Simulation summary

r2SCANh run on TiMoN2F4 in Amm2 finished: computed band gap = 2.58 eV
vdW-DF-cx run on niobium disulphide (NbS2) in P-3m1, with the lattice vectors of PtS2 finished: elastic constant C13 = 100.8 GPa, elastic constant C33 = 188.4 GPa, elastic constant C44 = 85.60 GPa
DFT-LDA run on Hf2ZrTiO8 in P-4m2, ε_biax = +2.4% in the (001) plane finished: lattice constant a = 3.999 Å, lattice constant c = 9.940 Å, density = 6.520 g/cm³, mean distance to the nearest neighbour = 2.018 Å, shortest distance from Zr to its first shell of neighbours = 2.062 Å, strain normal to the (001) plane = -2.891 %
DFT (PBEsol) run on HInO2 in Pmn21 finished: mean electron effective mass = 0.23 m_e
HSE06@PBE run on Li2HOCl in Pnma finished: computed band gap = 6.97 eV
DFT (PBE) run on Ti3Ru2Al3 in Pmm2, uniaxial [100] strain of -0.8% finished: density of states within about 0.2 eV of the Fermi level = 0.802 states/eV per atom, spin polarisation near the Fermi level = -1.75 %, largest spin moment on one atom = 0.200 μB, energy relative to the unstrained cell = 0.381 meV/atom, uniaxial stress, positive in tension = -0.888 GPa
DFT (PBE) run on Al4NPSb2 in R3m finished: volume = 22.5 Å³/atom
r2SCAN meta-GGA run on chalcopyrite AgInS2 in I-42d, -2% biaxial strain in the (110) plane finished: volume = 24.2 Å³/atom; vs observed: unstrained AgInS2 (I-42d): volume = 24.16 Å³/atom (diffraction)
SevenNet-0 (machine-learned potential) run on VZn3 in Pm-3m, -1.5% biaxial strain in the (001) plane finished: lowest optical phonon at the zone centre (negative if imaginary) = 139.1 cm⁻¹
PET-OMat-S (machine-learned potential) run on IrNiSi4 in R-3m finished: bulk modulus = 157 GPa
PET-OMat-S (machine-learned potential) run on TiVSi2 in Pmmm, under +1.2% shear between [100] and [010] finished: energy relative to the unstrained cell = 0.994 meV/atom, shear stress = 1.978 GPa
DFT (PBEsol) run on Ta2TiC3 in P-3m1, ε_biax = -2.25% in the (11-20) plane finished: computed band gap = 0.00 eV
DFT (PBE) run on SrBaHf2O6 in P4/mmm finished: mean electron effective mass = 0.48 m_e
DFT (PBE) run on Li2LaCd in Fm-3m finished: elastic constant C44 = 8.19 GPa, Poisson's ratio (Hill average) = 0.376, longitudinal speed of sound in a polycrystal = 3.042 km/s, transverse speed of sound in a polycrystal = 1.355 km/s, elastic Debye temperature = 159.2 K
DFT (PBEsol) run on ordered SnS0.5Se1.5, two-dimensional (2D) nanosheet (remark: doubtful) finished: mean electron effective mass = 0.32 m_e
DFT-LDA run on 1T-FeCl2 in P-3m1 finished: volume = 18.5 Å³/atom; vs observed: FeCl2 (R-3m): volume = 21.91 Å³/atom (diffraction)
HSE06 hybrid DFT run on CaSc2Ge2 in P4mm finished: computed smallest direct gap = 1.076 eV
PBE+D3(BJ) run on In2Sb2Se3Te3 in Cm finished: formation energy = -0.26 eV/atom
vdW-DF-cx run on NaLiFe2F6 in Amm2, nonmagnetic calculation finished: volume = 10.1 Å³/atom
DFT (PBEsol) run on WMoAsP in Pmm2, +4.5% uniaxial strain along [010] finished: computed band gap = 0.00 eV
MS2 run on ThNi2H2 in P6/mmm finished: formation energy = -0.36 eV/atom
DFT-LDA run on ordered ZnS0.5Se0.5 in P3m1 finished: computed band gap = 0.00 eV
GW (G0W0 from PBE) run on lanthanum yttrium oxide (LaYO3) in P3m1, at 5 GPa finished: computed smallest direct gap = 6.248 eV
PET-OMat-S+D3(BJ) (machine-learned potential) run on HfZr2S5Se in P3m1 finished: bulk modulus = 41 GPa